Lattice constant a: calculated and measured

### AgCrS2 (R3m)
| source | value | notes |
|---|---|---|
| GGA-PBEsol | 3.475 Å | calculated |
| GGA-PBE | 3.542 Å | calculated |
| r²SCAN | 3.528 Å | calculated |
| lab | 3.487 Å | - |
| lab | 3.499 Å | trigonal layered R3m, ceramic, 300 K, powder XRD |

### half-Heusler TmNiSb
| source | value | notes |
|---|---|---|
| GGA-PBEsol | 6.256 Å | calculated |
| lab | 6.241 Å | half-Heusler (MgAgAs-type) |

### CuTi2Sb3 (P-4m2)
| source | value | notes |
|---|---|---|
| r²SCAN | 3.79 Å | calculated |
| lab | 3.924 Å | diffraction |

### 4H-CdI2 (P63mc)
| source | value | notes |
|---|---|---|
| rVV10 | 4.311 Å | calculated |
| PBE+D3(BJ) | 4.244 Å | calculated |
| r²SCAN+D3(BJ) | 4.257 Å | calculated |
| lab | 4.24 Å | Cd(OH)Cl type (C27) |
| lab | 4.248 Å | - |
| lab | 4.25 Å | C27 type |

### K4BeP2 (R-3m)
| source | value | notes |
|---|---|---|
| HSE06 | 5.579 Å | calculated |
| GGA-PBE | 5.603 Å | calculated |
| GGA-PBEsol | 5.513 Å | calculated |
| r²SCAN | 5.568 Å | calculated |
| lab | 5.588 Å | diffraction |

### Pd5ZnSe (P4/mmm)
| source | value | notes |
|---|---|---|
| r²SCAN | 3.955 Å | calculated |
| GGA-PBEsol | 3.928 Å | calculated |
| lab | 3.936 Å | single crystal, 100 K, single-crystal synchrotron X-ray diffraction |

### NdOBr (P4/nmm)
| source | value | notes |
|---|---|---|
| GGA-PBEsol | 3.967 Å | calculated |
| rev-vdW-DF2 | 4.017 Å | calculated |
| lab | 4.024 Å | PbFCl type |

### Er2Ni2Sn (P4/mbm)
| source | value | notes |
|---|---|---|
| GGA-PBE | 7.311 Å | calculated |
| lab | 7.272 Å | X-ray diffraction |

### LaCuNb2O7Br (P4/mmm)
| source | value | notes |
|---|---|---|
| r²SCAN | 3.889 Å | calculated |
| lab | 3.9 Å | average tetragonal cell |
| lab | 3.899 Å | powder |

### rhombohedral Bi
| source | value | notes |
|---|---|---|
| optB86b-vdW | 4.563 Å | calculated |
| GGA-PBEsol | 4.526 Å | calculated |
| OFR2 | 4.52 Å | calculated |
| r²SCAN+D4 | 4.521 Å | calculated |
| BLYP | 4.633 Å | calculated |
| PBE0 | 4.504 Å | calculated |
| r²SCAN | 4.535 Å | calculated |
| GGA-PBE | 4.584 Å | calculated |
| lab | 4.546 Å | hexagonal axes, 298 K, asymmetric X-ray film method |

### LuPdIn (P-62m)
| source | value | notes |
|---|---|---|
| r²SCAN | 7.627 Å | calculated |
| lab | 7.629 Å | Fe2P type |

### Na16Ba6N (Im-3m)
| source | value | notes |
|---|---|---|
| r²SCAN | 12.43 Å | calculated |
| lab | 12.527 Å | 293 K |

### DyRu3B2 (P6/mmm)
| source | value | notes |
|---|---|---|
| GGA-PBEsol | 5.446 Å | calculated |
| lab | 5.474 Å | hexagonal CeCo3B2 type |

### CeIr2Ge2 (P4/nmm)
| source | value | notes |
|---|---|---|
| GGA-PBEsol | 4.205 Å | calculated |
| lab | 4.24 Å | diffraction |
| lab | 4.246 Å | CaBe2Ge2 type |

### CsEuS2 (R-3m)
| source | value | notes |
|---|---|---|
| GGA-PBEsol | 4.149 Å | calculated |
| lab | 4.137 Å | - |

### Heusler Ni2TiGa (Fm-3m)
| source | value | notes |
|---|---|---|
| GGA-PBE | 5.894 Å | calculated |
| GGA-PBEsol | 5.809 Å | calculated |
| PBE0 | 5.832 Å | calculated |
| B3LYP | 5.904 Å | calculated |
| r²SCAN | 5.833 Å | calculated |
| LDA | 5.748 Å | calculated |
| HSE06 | 5.835 Å | calculated |
| r²SCANh | 5.818 Å | calculated |
| lab | 5.88 Å | diffraction |